Computed values

DFT (PBE) gives W3Mo5N8 (space group Cm) a shortest distance from W to its first shell of neighbours of 2.146 Å and a longest distance from W to its first shell of neighbours of 2.224 Å.
DFT (r2SCAN) gives BaSc₂ZrO₆ (space group R32) a calculated band gap of 3.63 eV.
DFT (PBE) gives NbN (space group Fm-3m) a density of states within about 0.2 eV of the Fermi level of 0.469 states/eV per atom, a mean Fermi velocity of 8.467 10⁵ m/s, a shear modulus (Hill average) of 125.1 GPa, a Young's modulus (Hill average) of 330.7 GPa, an elastic constant C11 of 652.7 GPa and an elastic constant C12 of 138.6 GPa. In experiments on it, the shear modulus is 165 GPa (Voigt average of elastic constants measured by neutron scattering), the Young's modulus is 360 GPa (cubic, 298 K), the C11 is 608 GPa (295 K, neutron scattering) and the C12 is 134 GPa (295 K, neutron scattering).
DFT (r2SCAN) predicts that Ga₂SbBN₄ (space group P6̄m2) has a density of states within about 0.2 eV of the Fermi level of 0.222 states/eV per atom.
LAK predicts that rock-salt CsCl (space group Fm3̄m) (at 1 gigapascals) (remark: without LO-TO splitting) has a highest zone-center phonon frequency of 129 cm⁻¹. As measured, CsCl (Pm-3m) has a highest zone-centre phonon of 101 cm⁻¹ (film, far-infrared transmission).
DFT (PBEsol) gives GeO₂ (space group C2/c) a volume of 15.7 Å³ per atom. Experiment gives GeO2 (P42/mnm) a volume of 9.26 Å³/atom (diffraction).
r2SCAN+rVV10 predicts that WMo3Se8 (space group Pmm2) (+1.5% biaxial strain in the (010) plane) has a lattice constant a of 3.360 Å, a lattice constant b of 13.02 Å, a lattice constant c of 5.821 Å, a density of 7.196 g/cm³, a mean distance to the nearest neighbour of 2.541 Å and a shortest distance from W to its first shell of neighbours of 2.537 Å.
PET-MAD-S 1.6 (machine-learned potential) gives TaSbO₅ (space group Pm) a shear modulus (Hill average) of 67.37 GPa, a Young's modulus (Hill average) of 181.2 GPa, a Poisson's ratio (Hill average) of 0.344, a longitudinal speed of sound in a polycrystal of 6.547 km/s, a transverse speed of sound in a polycrystal of 3.190 km/s and an elastic Debye temperature of 445.8 K.
MACE-MPA-0 (machine-learned potential) gives AlInO₃ (space group R3c) an elastic constant C44 of 84.44 GPa.
optB88-vdW gives CuI (space group P4/nmm) (+2% uniaxial strain along [110], other dimensions held) a calculated band gap of 1.45 eV. In the lab, unstrained CuI (F-43m) shows a band gap of 2.95 eV (298 K).
DFT (PBEsol) gives Mn₃TeO₆ (space group R3̄) (remark: not the ground state) a net magnetic moment of 1.50 μB per atom.
DFT (PBE) gives CoPd (space group P6̄m2) a density of states within about 0.2 eV of the Fermi level of 1.072 states/eV per atom, a mean Fermi velocity of 3.247 10⁵ m/s, a spin polarisation near the Fermi level of -74.98 %, a largest spin moment on one atom of 1.942 μB, a Drude plasma energy (mean over directions) of 6.130 eV and a Drude plasma energy (in the basal plane) of 6.258 eV. In experiments on CoPd (phase not stated), the ordered moment is 1.97 μB (for Co, neutron diffraction).